Formula & Space group & Case & Functional & Remark & Highest Γ-point phonon frequency [1/cm] & measured \\
\hline
Sn₃MgO₄ & Cm, monoclinic & +2.4% [001] uniaxial strain & PBE+D3(BJ) & without LO-TO splitting & 555 & - \\
ordered Mg₀.₅Zn₀.₅O & P3m1, trigonal & - & PBEsol & without LO-TO splitting & 535 & - \\
Al₈NiCuW₂ & P4/mmm, tetragonal & - & SevenNet-l3i5 (machine-learned potential) & without LO-TO splitting & 418 & - \\
ordered Hf₀.₅Zr₀.₅O₂ & P-4m2, tetragonal & under uniaxial strain of +3% in the [001] direction, other dimensions fixed & PBE & without LO-TO splitting & 635 & - \\
GeTiO3 & Pm-3m & - & PBE & without LO-TO splitting & 543 & - \\
ordered Hg₀.₅Cd₀.₅Se & P3m1, trigonal & under 4 GPa pressure & rev-vdW-DF2 & without LO-TO splitting & 198 & - \\
ordered Mg₀.₅Zn₀.₅In₂O₄ & F-43m, cubic & - & MACE-MPA-0+D3(BJ) (machine-learned potential) & without LO-TO splitting & 579 & - \\
AlNiIrCo & Pmmm, orthorhombic & - & PET-OMat-S (machine-learned potential) & without LO-TO splitting & 336 & - \\
ScInN2 & P4/mmm & - & PBE & without LO-TO splitting & 517 & - \\
PtIrMn₆ & P-6m2, hexagonal & - & MACE-MPA-0 (machine-learned potential) & without LO-TO splitting & 206 & - \\
VHfCN & R3m, rhombohedral & - & PET-OMat-S (machine-learned potential) & without LO-TO splitting & 659 & - \\
Al₃Rh & Pm-3m, cubic & - & optB88-vdW & without LO-TO splitting & 351 & - \\
Cs₂O & R-3m, rhombohedral & (0001) plane strained biaxially by -3% & PBE & without LO-TO splitting & 294 & - \\
LaCsS₂ & R-3m, rhombohedral & (0001) plane strained biaxially by +1% & PBE & without LO-TO splitting & 232 & - \\
NaKSe & F-43m, cubic & - & MACE-MPA-0 (machine-learned potential) & without LO-TO splitting & 147 & - \\
Al₂GaP₃ & I-4m2, tetragonal & (100) plane strained biaxially by +2% & PBEsol & without LO-TO splitting & 438 & - \\
YLaO₃ & P3m1, trigonal & under 7.5 GPa pressure & PBEsol & without LO-TO splitting & 514 & - \\
InAlSbAs & R3m & on the lattice of InGaSbAs & PET-MAD-S 1.6 (machine-learned potential) & without LO-TO splitting & 314 & - \\
BN & Fmm2, orthorhombic & -1% [001] uniaxial strain & GFN1-xTB (tight binding) & without LO-TO splitting & 1284 & unstrained BN (hexagonal, AA' stacking, P63/mmc): highest zone-centre phonon 1367 cm⁻¹ (infrared spectroscopy) \\
TiSi₂ & Fm-3m, cubic & - & LDA & without LO-TO splitting & 314 & - \\
NaO4I & I41/a & -2.4% uniaxial strain along [110] & LDA & without LO-TO splitting & 829 & unstrained NaO4I (I41/a): highest zone-centre phonon 847.3 cm⁻¹ (powder, 293 K, Raman) \\
Al3In & Pm-3m & -0.75% biaxial strain in the (111) plane & LDA & without LO-TO splitting & 256 & - \\
MgH₂ & P4₂/mnm, tetragonal & under 16 GPa pressure & PBEsol & without LO-TO splitting & 1797 & - \\
hcp Re & - & - & MACE-MPA-0 (machine-learned potential) & without LO-TO splitting & 111 & - \\
GaS & - & free-standing 2D crystal & optB88-vdW & without LO-TO splitting & 355 & - \\
ordered WSe₀.₂₅Te₁.₇₅ & P3m1, trigonal & - & rVV10 & without LO-TO splitting & 255 & - \\
HfSi2 & I4/mmm & - & PET-OMAD-S (machine-learned potential) & without LO-TO splitting & 293 & - \\
wurtzite SiGe & P63mc & - & GFN1-xTB (tight binding) & without LO-TO splitting & 333 & Si0.5Ge0.5 (diamond-type random alloy, Fd-3m): highest zone-centre phonon 490 cm⁻¹ (film, 300 K, Raman scattering) \\
Ga2TeSe & - & sheet, +0.5% biaxial strain in its plane & PET-OMat-S (machine-learned potential) & without LO-TO splitting & 276 & - \\
Ni₂Co₃Si₁₀ & C2/m, monoclinic & - & PET-OMat-S (machine-learned potential) & without LO-TO splitting & 388 & - \\
LaIrP & I41md & -2.25% biaxial strain in the (110) plane & PBEsol & without LO-TO splitting & 366 & - \\
ordered Mg₀.₇₅Zn₀.₂₅S & Pm-3m, cubic & (001) plane strained biaxially by -2.25% & RPBE & without LO-TO splitting & 329 & - \\